First-principles data

Crystal; Symmetry; Case; Functional; Volume [A^3/atom]; experimental value
Sc6Li2CdGa3; Immm, No. 71; -; PET-OMAD-S (machine-learned potential); 18.9; -
TaRh; P4/mmm, No. 123; -; DFT (r2SCAN); 15.7; -
V7Cr; I4/mmm, No. 139; -; DFT (r2SCAN); 13.0; -
SnAu2InSb2; P-4m2, No. 115; -; DFT-PBEsol; 25.1; -
Ba2AlNbO6; Fm-3m; -; SevenNet-l3i5 (machine-learned potential); 13.2; -
CeCoSi3; Fmm2; -; r2SCAN+rVV10; 15.8; -
Ca3AuIn2; P4/mmm, No. 123; -; HISS; 27.3; -
Cu3Ge; P63/mmc, No. 194; -; DFT-PBEsol; 12.2; -
VWCu2; Cmmm, No. 65; -; SevenNet-0 (machine-learned potential); 13.2; -
A15 V3Ge; -; uniaxially strained by -1.5% along [001]; HSE12s; 13.0; unstrained V3Ge (Pm-3n): volume = 13.55 Å³/atom (diffraction)
AlScGe2O7; C2, No. 5; -; MACE-MPA-0+D3(BJ) (machine-learned potential); 11.5; -
Ga6NP2As3; P3m1, No. 156; -; DFT (r2SCAN); 20.0; -
ScHfTi2Sb2; I4mm, No. 107; -; DFT (r2SCAN); 20.5; -
K2Pt; Fm-3m, No. 225; -; DFT (LDA); 31.9; -
ordered ZrS0.5SeTe0.5; Cm, No. 8; uniaxially strained by -0.5% along [010]; rVV10; 27.0; -
HfRhAu2; P4/mmm; -; DFT (r2SCAN); 17.0; -